First-principles data

## CrAgLiF6 (No. 5)
r2SCAN+U results
largest atomic moment: 2.20 μB
magnetisation: 0.22 T
lead of parallel spins over the best other order: 35 meV per magnetic atom

## EuB2O3F2 (P321)
HSE06+D3 results
largest atomic moment: 6.84 μB
magnetisation: 1.06 T
lead of parallel spins over the best other order: 0.0 meV per magnetic atom

## Rh2SrSb2 (No. 129), ISPIN = 1
PBE results
density: 7.89 g/cm³
cohesive energy: 4.38 eV/atom
states at Fermi level: 0.76 per eV per atom

## Bi2Au3NaRb2 (No. 12)
r2SCAN+rVV10 results
volume: 30.0 Å³/atom

## PbTeBr6 (No. 148)
r2SCAN results
density: 4.89 g/cm³
energy above competing phases: 50 meV/atom
cohesive energy: 2.25 eV/atom

## NbBaKO4 (No. 12)
r2SCAN results
volume: 18.5 Å³/atom

## PbKF3 (No. 148)
PBE0 results
volume: 20.3 Å³/atom

## Hg4Mn (No. 12)
r2SCAN results
formation energy: 0.08 eV/atom

## double perovskite CuBiCs2Cl6
HSE06 with spin-orbit coupling results
calculated band gap: 1.54 eV

## MnSbO4 (No. 109)
r2SCAN+rVV10 results
largest atomic moment: 3.41 μB
magnetisation: 0.71 T
size of the spin polarisation at Fermi level: 100 %
lead of parallel spins over the best other order: 53 meV per magnetic atom

## CsCdI3 (cesium cadmium triiodide) (No. 62)
r2SCAN results
volume: 42.4 Å³/atom

## ordered Na0.5Li0.5Si (No. 15)
LDA results
volume: 19.6 Å³/atom

## PtTl2I6 (No. 128), compare: mixture
LDA against the same mixture results
energy in LDA above the mixture of its competing phases: -25 meV per atom

## Rb3NiO6 (No. 2)
r2SCAN+U results
volume: 20.0 Å³/atom

## Mg3IrC3N3 (No. 176)
LDA results
magnetic moment: 0.00 μB/atom

## Zn3Na2RbAs3 (No. 193)
r2SCAN results
formation energy: -0.52 eV/atom

## half-Heusler PdMgSb (No. 216)
r2SCAN+rVV10 results
density: 6.80 g/cm³
energy above competing phases: -48 meV/atom
cohesive energy: 3.67 eV/atom
states at Fermi level: 0.40 per eV per atom

## Bi3Al2Na3 (No. 63)
r2SCAN+rVV10 results
formation energy: -0.26 eV/atom

## KLaCuO2(CO3) (P4bm)
r2SCAN results
volume: 13.0 Å³/atom

## BeAcSi (No. 194)
r2SCAN results
formation energy: -0.50 eV/atom

## Co3Cs2O6 (No. 1)
r2SCAN+U results
largest atomic moment: 2.86 μB
magnetisation: 0.00 T
lead of parallel spins over the best other order: -306 meV per magnetic atom

## CaSiN2 (calcium silicon nitride) (No. 152)
r2SCANh results
calculated band gap: 4.75 eV
expt.: CaSiN2 (Pbca): optical gap = 4.5 eV (at an unstated temperature, by diffuse reflectance)

## DyRh4In3 (Im-3m)
r2SCAN results
density: 11.13 g/cm³
energy above competing phases: 15 meV/atom
states at Fermi level: 0.47 per eV per atom

## Y2Lu3P4 (No. 166)
PBE results
density: 6.55 g/cm³
energy above competing phases: 34 meV/atom
cohesive energy: 5.28 eV/atom
states at Fermi level: 0.35 per eV per atom

## CrRbCsO4 (No. 156)
r2SCAN results
formation energy: -2.14 eV/atom

## AlCrVO7 (P21/c), element: Li
r2SCAN results
mean binding energy of Li in the voids: 3.58 eV per atom
mean voltage on filling with Li: 3.58 V
swelling on filling with Li: -3.8 %
energy above rivals once filled with Li: 87 meV per atom
mean voltage of filling it with Li: 3.58 V

## Zn8Hf4La (No. 191)
r2SCAN results
formation energy: -0.27 eV/atom

## TaMnSi (P-62m)
PBE results
largest atomic moment: 1.54 μB
magnetisation: 0.08 T
size of the spin polarisation at Fermi level: 23 %
lead of parallel spins over the best other order: -54 meV per magnetic atom

## InCu4Zr (No. 216)
r2SCAN results
formation energy: -0.16 eV/atom

## Cu2AsTe (Pmm2)
r2SCAN results
formation energy: 0.09 eV/atom

## Mn5CuNa4O10 (No. 12)
r2SCAN results
density: 4.50 g/cm³
cohesive energy: 4.58 eV/atom

## Zn2GdCaGe2 (No. 164)
r2SCAN results
shear modulus: 49.9 GPa
Young's modulus: 120 GPa